{"formula": "ordered Hf0.25Ti0.25Zr0.5O2", "sg": "I-42m", "case": "uniaxial [001] strain of +0.75%", "xc": "PET-OMat-S (machine-learned potential)", "volume [Å³ per atom]": 11.3}
{"formula": "CSi5", "sg": "P-6m2", "xc": "Tersoff (force field)", "volume [Å³ per atom]": 16.3}
{"formula": "TiMo3N4", "sg": "P-6m2", "case": "+3% biaxial strain in the (11-20) plane", "xc": "PBE", "volume [Å³ per atom]": 10.5}
{"formula": "rocksalt HfN", "xc": "LDA", "volume [Å³ per atom]": 11.1, "observed": "volume 11.53 Å³/atom (diffraction)"}
{"formula": "shandite-type Co3Sn2S2", "case": "spin-paired calculation", "xc": "PBEsol", "volume [Å³ per atom]": 14.9, "observed": "Co3Sn2S2 (R-3m): volume 15.54 Å³/atom (diffraction)"}
{"formula": "rocksalt NaF", "case": "at 3 GPa", "xc": "MACE-MPA-0 (machine-learned potential)", "volume [Å³ per atom]": 12.3, "observed": "NaF (Fm-3m) at ambient pressure: volume 12.49 Å³/atom (341 K, diffraction)"}
{"formula": "Sc2ZnPb", "sg": "P4/mmm", "case": "uniaxial [100] strain of +1.5%", "xc": "PET-OMat-S (machine-learned potential)", "volume [Å³ per atom]": 21.7}
{"formula": "CdSnO2", "sg": "P4mm", "xc": "LDA", "volume [Å³ per atom]": 16.1}